First-principles data

With r2SCAN, we obtain for Pd6Al (R-3m) a magnetic moment per atom of 0.00 μB per atom. With r2SCAN, we obtain for InBe2Hf2(001) (P4/mbm) a surface energy σ of 2.32 J/m^2. With r2SCAN, we obtain for NiZr6Sb2(21-30) (P-62m) (no spin) a surface energy σ of 1.70 J/m^2. Calculations on tetragonal BaO2(001) (I4/mmm) (against: CdTe) with band alignment in DD-RSH-CAM (as a correction to r2SCAN+rVV10) yield a DD-RSH-CAM E_c − E_c(CdTe) of 2.94 eV, a DD-RSH-CAM E_v(CdTe) − E_v of 0.75 eV and a limiting band offset for confining carriers in CdTe (DD-RSH-CAM) of 0.75 eV. With r2SCAN+rVV10, we obtain for Ni2AsTe2 (P63/mmc) a formation energy of -0.26 eV/atom. Calculations on Mn3Ti2Ge (R-3m) with r2SCAN yield a magnetic moment per atom of 0.18 μB per atom. With r2SCAN, we obtain for P_i in Ga2Ti3N (P4132) a change in total cell magnetisation on addition of one phosphorus atom of 0.00 μ_B. With r2SCAN+rVV10, we obtain for MgSb2O6(0001) (P-31m) a surface energy σ of 0.94 J/m^2. With r2SCAN+rVV10, we obtain for the (110) surface of TiGe2O6 (P42/mnm) a surface energy σ of 1.16 J/m^2. Calculations on Nb3As(130) (P42/n) with r2SCAN+rVV10 yield a surface energy σ of 2.30 J/m^2. Calculations on Cu2SiS3 (Cmc21) with r2SCAN+rVV10 yield a magnetic moment per atom of 0.00 μB per atom. With RPBE, we obtain for HgAg2GeSe3S(010) (Cm) (remark: relaxed again to a volume 11% larger than its try's) an E_ads(H) from RPBE of 0.52 eV. With r2SCAN+U, we obtain for WMo31O48 (R3) a formation energy of -1.91 eV/atom. Calculations on Al4C2SeS (P21) with the study of doping limits (r2SCAN, against HSE06's band edges) yield a VBM-referenced Fermi energy at the hole-doping limit of 0.93 eV, an n-type doping limit below the CBM of 0.20 eV and a lower of the n-type and p-type doping limits of 0.20 eV. With r2SCAN+rVV10, we obtain for YCr(BO3)2 (R-3) an incompressibility of 181 GPa. With r2SCAN, we obtain for P_i in Mo3Si4 (I4/mmm) (remark: with the framework broken) an interstitial phosphorus binding energy of -3.72 eV. With r2SCAN, we obtain for Tl3Cu3Ta2S8 (C2) a formation energy of -0.79 eV/atom. With r2SCAN, we obtain for GaNd2Te (Cmcm) (remark: 4f moments left out; the magnetic order is undecided) a magnetic moment per atom of 0.09 μB per atom. Calculations on SrNaBr3 (R-3) with r2SCAN yield a formation energy of -2.15 eV/atom. Calculations on Nb3HfC4(01-18) (R-3m) with the study of adsorption in HSE06 (starting from r2SCAN's structures) yield a H adsorption energy (HSE06) of -0.077 eV. With r2SCAN, we obtain for He_i in Cd3HgTe4 (I-42m) an interstitial helium binding energy of -0.31 eV, a volume occupied by a single inserted He atom of 3.3 Å^3 and a change in total cell magnetisation on addition of one helium atom of 0.00 μ_B. Calculations on forsterite (Mg2SiO4) (Pnma) (no spin) with r2SCAN+rVV10 yield a mean atomic volume of 10.2 Å3/atom. When Mg2SiO4 (Pnma) is measured, the volume is 10.34 Å³/atom (diffraction). With r2SCAN, we obtain for NiLaGeN (P4/nmm) a D_calc of 7.36 g/cm3, an energy relative to competing phases of -77 meV/atom, a crystal binding energy relative to isolated atoms of 5.29 eV/atom and a total DOS at the Fermi energy of 0.34 per eV per atom. Calculations on CdCa3Se4 (P-43m) with r2SCAN+rVV10 yield a mean atomic volume of 33.2 Å3/atom.